Ni4Zn3Si (Im-3m, #229), (110) surface plane by r²SCAN (remark: on the Ni2ZnSi side of (110), next to Ni, at a higher saddle than the lowest, with the bond at 1.25 Å) → ETS(H2 dissociation, r²SCAN) -0.01 eV
MnNi15Al4 (P4/mmm) by r²SCAN → cell volume per atom 11.0 Å3/atom
LiNbTeO6 (R3), (01-12) surface by r²SCAN (remark: may be polar) → surface formation energy 1.31 J/m²
TaReSi (Pnma, #62), (210) surface plane by r2SCAN+rVV10 → workfunction 4.61 eV
Sr2Pb3O8 (C2/m), (31-1) surface by r²SCAN (remark: about 2.6 eV less on a face of like energy) → semilocal electron affinity χ = E_vac − EC 4.97 eV, semilocal ionization energy 6.71 eV
LuAg2 (I4/mmm) by GGA-PBEsol → ΔEf -0.34 eV/atom
MgHg8Zn7O16 (R-3m, #166), (11-20) surface plane by r²SCAN → surface formation energy 0.51 J/m²
Ag16Zn8CoSn7Te8S24 (Cm) by r2SCAN+rVV10 → bulk elastic modulus 59 GPa
TiNi2Cu (Pmmn) by r²SCAN → magnetic moment per atom 0.00 μB per atom
Sr2LaPt (P4/nmm, #129) by r²SCAN → ΔEf -0.64 eV/atom
Cu4Al (P213, #198), (210) surface plane by r²SCAN → workfunction 4.53 eV
Mg3ZnS4 (Pmn21, #31), (010) surface plane by r²SCAN → valence band maximum below the vacuum level 6.63 eV
AgCdAlTe3 (Cc, #9) by r2SCAN+rVV10 → cell volume per atom 31.7 Å3/atom
Sr4Ta2O9 (P-3c1) by r²SCAN → ε∞ (r2SCAN) 3.55
Sm4CoAl (F-43m, #216), pair: Al Co by a learned potential → minimum ΔE_swap for one atom pair (MLIP energies and geometries, no DFT relaxation) 1.46 eV, energy above the parent crystal of the most favorable other chemical ordering, from a machine-learning interatomic potential in cells optimized by it and not by DFT (smallest cells, or any if clearly below the parent) 56 meV per atom
La4Se7S (P1, #1), neutral Va_La by r2SCAN+rVV10 → vacancy-induced Δμ_tot 0.00 μ_B
Sc4Al3C6 (P63/mmc, #194) by HSE06 → theoretical band gap Eg 0.00 eV
K2MgZnF6 (P4/mmm) by r²SCAN → ε∞ (r2SCAN) 2.14
LuBi2O4Cl (P4/mmm, #123) by r²SCAN → density 8.76 g/cm³, decomposition energy ΔEd (compound minus competing phases) -56 meV per atom, cohesive energy of the solid 4.90 eV/atom
BaGe2P2 (P42mc, #105), (100) surface plane by the study of adsorption in HSE06 (starting from r2SCAN+rVV10's structures) (remark: at this coverage) → HSE06 adsorption energy of H -0.67 eV
Ca4ZnO5 (I4, #79) by an optimally tuned hybrid with spin-orbit coupling → theoretical band gap Eg 5.82 eV
Ba3GaN3 (P63/m, #176) by r2SCAN+rVV10 → density 5.54 g/cm³, decomposition energy ΔEd (compound minus competing phases) -4 meV per atom, cohesive energy of the solid 4.20 eV/atom
GdVO4 (I41/amd, #141) by r2SCAN+U → cell volume per atom 13.8 Å3/atom; vs measured: volume 13.63 Å³/atom (diffraction)
Sm2Au2Hg (P4/mbm, #127) by r2SCAN+rVV10 → shear modulus μ 27 GPa, modulus of elasticity 75 GPa
Zr4TaAl3 (I4/mcm) by GGA-PBEsol → mean formation energy of a set of vacancies 2.52 eV
WMo2O6 (P42/mnm, #136) by r2SCAN+U+rVV10 → bulk elastic modulus 225 GPa
RbAg3Al2 (P6/mmm, #191) by r²SCAN → cell volume per atom 21.9 Å3/atom
Sc2Fe3Ir (R-3m) by r²SCAN → mean formation energy of a set of vacancies 2.93 eV
InGaTe3 (Cc), neutral Te vacancy, Te-rich by r2SCAN+rVV10 → energy of formation 1.23 eV
AgCuIn2Sn2S8 (Imm2, #44) by r2SCAN+rVV10 → theoretical band gap Eg 0.79 eV
ScHf2N3 (P-3m1, #164) by revTPSS → cell volume per atom 11.5 Å3/atom
Y3InO (Pm-3m, #221) by r2SCAN+rVV10 → ΔEf -1.61 eV/atom